We ran HSE06+D3 on GaSiSbTe (space group R3m) and found that its computed band gap is 0.25 eV.

When ordered La$_{2}$NiZr$_{0.5}$Ti$_{0.5}$O$_{6}$ (space group P$\bar{1}$) is calculated with r²SCAN+U, the lowest optical vibration is 82 cm⁻¹.

We ran r²SCAN, Reuss's bound at 300 K on beryllium silicate (Be$_{2}$SiO$_{4}$) (space group Pmn2$_{1}$) and found that its Reuss bulk modulus at 300 K by r2SCAN is 132.2 GPa. In experiments on Be2SiO4 (R-3), the bulk modulus is 201 GPa (high-pressure X-ray diffraction).

When InGa7O12 (space group P-1) is calculated with HSE, the lattice thermal conductivity along a at 300 K by the Boltzmann equation in HSE06 is 9.30 W/(m K), the lattice thermal conductivity along b at 300 K by the Boltzmann equation in HSE06 is 10.02 W/(m K), the lattice thermal conductivity along c at 300 K by the Boltzmann equation in HSE06 is 11.60 W/(m K), the free path beyond which half of the heat is carried at 300 K by the Boltzmann equation in HSE06 is 99.3 nm, the mean lattice thermal conductivity with one isotope of each element at 300 K by the Boltzmann equation in HSE06 is 10.45 W/(m K) and the share of the heat-carrying phonons' scattering that is by four-phonon collisions at 300 K by the Boltzmann equation in HSE06 is 3.5 %.

When TiW$_{3}$(11$\bar{2}$6) (space group R$\bar{3}$m) is calculated with r²SCAN, the surface energy is 3.42 J/m2.

We ran HSE on HgSi$_{32}$C$_{32}$ (space group P$\bar{3}$m1) and found that its computed least direct gap is 1.01 eV.

When spinel silicon nitride is calculated with r²SCAN+rVV10, the bulk modulus is 325 GPa. Experiment gives Si3N4 (Fd-3m) a bulk modulus of 300 GPa (cubic spinel, isentropic, Birch-Murnaghan fit to shock data, zero-pressure density assumed, shock Hugoniot measurement).

When In$_{6}$MoO$_{12}$ (space group R3) is calculated with r²SCAN, the net moment is 0.00 μB/atom.